{"compound": "trigonal Mo2GeC", "space_group": "No. 156", "method": "LDA", "mean Fermi velocity ⟨v_F⟩ [10⁵ m/s]": 1.579}
{"compound": "AlB2-type calcium disilicide", "method": "PBEsol", "remark": "doubtful", "mean Fermi velocity ⟨v_F⟩ [10⁵ m/s]": 6.684}
{"compound": "MgCuO2", "space_group": "P4mm", "system": "on the lattice of MgSnO2", "method": "vdW-DF-cx", "mean Fermi velocity ⟨v_F⟩ [10⁵ m/s]": 5.656}
{"compound": "orthorhombic CuNiHf2", "space_group": "No. 38", "system": "+0.8% (010) biaxial strain", "method": "PBE", "mean Fermi velocity ⟨v_F⟩ [10⁵ m/s]": 2.137}
{"compound": "rock-salt TiC", "space_group": "Fm-3m", "system": "+3% biaxial strain in the (111) plane", "method": "PBEsol", "remark": "doubtful", "mean Fermi velocity ⟨v_F⟩ [10⁵ m/s]": 5.226}
{"compound": "GaAlNSb", "space_group": "R3m", "method": "r²SCAN+rVV10", "remark": "doubtful", "mean Fermi velocity ⟨v_F⟩ [10⁵ m/s]": 9.526}
{"compound": "orthorhombic NiPtPdMn", "space_group": "No. 47", "method": "LDA", "remark": "doubtful", "mean Fermi velocity ⟨v_F⟩ [10⁵ m/s]": 2.721}
{"compound": "rhombohedral ScCuSbCl", "space_group": "No. 160", "method": "r²SCAN+D3(BJ)-ATM", "mean Fermi velocity ⟨v_F⟩ [10⁵ m/s]": 6.784}
{"compound": "tetragonal NiCoW2", "space_group": "No. 123", "system": "cell parameters taken from Fe2CoNi", "method": "PBEsol", "remark": "doubtful", "mean Fermi velocity ⟨v_F⟩ [10⁵ m/s]": 2.763}
{"compound": "hexagonal MnTe (manganese telluride)", "space_group": "No. 194", "system": "strained +2.25% in shear between [0001] and [1-100]", "method": "PBE", "mean Fermi velocity ⟨v_F⟩ [10⁵ m/s]": 3.366, "largest atomic spin magnetic moment [Bohr magnetons]": 3.670, "observed": "unstrained MnTe (NiAs type, P63/mmc): ordered moment = 5 μB (for Mn)"}
{"compound": "B2 MoW", "space_group": "No. 221", "method": "WC", "remark": "doubtful: the k-mesh, or the interpolation on it, may be too coarse", "mean Fermi velocity ⟨v_F⟩ [10⁵ m/s]": 6.154}
{"compound": "Heusler Co2FeGe", "system": "at p = 2.5 GPa", "method": "LDA", "mean Fermi velocity ⟨v_F⟩ [10⁵ m/s]": 2.444, "largest atomic spin magnetic moment [Bohr magnetons]": 2.734}
{"compound": "rhombohedral Sn2GeSi", "space_group": "No. 160", "system": "uniaxial [0001] strain of -2%", "method": "PBEsol", "remark": "doubtful", "mean Fermi velocity ⟨v_F⟩ [10⁵ m/s]": 4.519}
{"compound": "fluorite-type terbium dihydride", "system": "-2.25% (111) biaxial strain", "method": "LAK", "remark": "not the ground state", "mean Fermi velocity ⟨v_F⟩ [10⁵ m/s]": 6.175, "near-E_F spin polarization [%]": -21.86, "largest atomic spin magnetic moment [Bohr magnetons]": 5.860, "observed": "unstrained TbH2 (Fm-3m): ordered moment = 7.9 μB (for Tb, 4 K, powder neutron diffraction)"}
{"compound": "hexagonal Mn2SSe", "space_group": "No. 187", "method": "PBEsol", "mean Fermi velocity ⟨v_F⟩ [10⁵ m/s]": 2.986, "largest atomic spin magnetic moment [Bohr magnetons]": 3.598}
{"compound": "GdBi", "space_group": "Fm-3m", "system": "+1.6% biaxial strain in the (111) plane, other dimensions held", "method": "LDA", "mean Fermi velocity ⟨v_F⟩ [10⁵ m/s]": 7.001, "largest atomic spin magnetic moment [Bohr magnetons]": 7.054}
{"compound": "tetragonal SnInAu", "space_group": "No. 107", "method": "LDA", "remark": "doubtful", "mean Fermi velocity ⟨v_F⟩ [10⁵ m/s]": 9.961}
{"compound": "rhombohedral TiNaNBr", "space_group": "No. 160", "method": "AM05", "mean Fermi velocity ⟨v_F⟩ [10⁵ m/s]": 1.519, "largest atomic spin magnetic moment [Bohr magnetons]": 0.834}
{"compound": "HfZrN2", "space_group": "P-6m2", "system": "+1% uniaxial strain along [1-100]", "method": "AM05", "remark": "doubtful", "mean Fermi velocity ⟨v_F⟩ [10⁵ m/s]": 4.642}
{"compound": "trigonal NiPtRu2", "space_group": "No. 156", "system": "-1% (0001) biaxial strain", "method": "PBEsol", "mean Fermi velocity ⟨v_F⟩ [10⁵ m/s]": 3.195, "elastic strain energy [meV atom⁻¹]": 4.644, "average in-plane normal stress (+ tensile, − compressive) [GPa]": -5.711}
{"compound": "TlGaBi2", "space_group": "P4/mmm", "system": "-1.6% uniaxial strain along [100]", "method": "LAK", "remark": "doubtful", "mean Fermi velocity ⟨v_F⟩ [10⁵ m/s]": 6.313, "elastic strain energy [meV atom⁻¹]": 0.743}
{"compound": "L21 Co2MnSb", "method": "r2SCAN", "mean Fermi velocity ⟨v_F⟩ [10⁵ m/s]": 8.236, "shear modulus (VRH average) [GPa]": 88.74, "isotropic Young's modulus in the Voigt–Reuss–Hill (VRH) scheme [GPa]": 228.9, "stiffness matrix element C11 [GPa]": 263.9, "stiffness matrix element C12 [GPa]": 140.6, "stiffness matrix element C44 [GPa]": 113.3}
{"compound": "cubic Ga3Y", "space_group": "No. 221", "method": "PBEsol+SOC", "remark": "doubtful", "mean Fermi velocity ⟨v_F⟩ [10⁵ m/s]": 7.562}
{"compound": "NaHg3", "space_group": "Pm-3m", "method": "PBEsol", "remark": "doubtful", "mean Fermi velocity ⟨v_F⟩ [10⁵ m/s]": 9.865}
{"compound": "tetragonal GaAl", "space_group": "No. 123", "system": "at p = 6 GPa", "method": "PBEsol", "mean Fermi velocity ⟨v_F⟩ [10⁵ m/s]": 14.97}
{"compound": "NaSb", "space_group": "P4/mmm", "method": "LDA+SOC", "mean Fermi velocity ⟨v_F⟩ [10⁵ m/s]": 10.87}
{"compound": "NaCl-type silver fluoride", "method": "AM05", "mean Fermi velocity ⟨v_F⟩ [10⁵ m/s]": 2.088}
{"compound": "tetragonal Ni2NH", "space_group": "No. 115", "system": "at p = 4 GPa", "method": "BLYP", "mean Fermi velocity ⟨v_F⟩ [10⁵ m/s]": 1.688}
{"compound": "orthorhombic AlCuCo2", "space_group": "No. 47", "system": "cell parameters taken from Ta2CuAl", "method": "revTPSS", "remark": "doubtful", "mean Fermi velocity ⟨v_F⟩ [10⁵ m/s]": 2.859}
{"compound": "Zn2SSe", "space_group": "P4/mmm", "method": "PBE", "remark": "doubtful", "mean Fermi velocity ⟨v_F⟩ [10⁵ m/s]": 4.097}
{"compound": "monoclinic LiNiO2 (lithium nickel oxide)", "space_group": "No. 12", "method": "WC", "mean Fermi velocity ⟨v_F⟩ [10⁵ m/s]": 1.451, "largest atomic spin magnetic moment [Bohr magnetons]": 0.725}
{"compound": "4H-silver", "space_group": "No. 194", "system": "initially P63/mmc", "method": "WC", "remark": "doubtful", "mean Fermi velocity ⟨v_F⟩ [10⁵ m/s]": 13.62}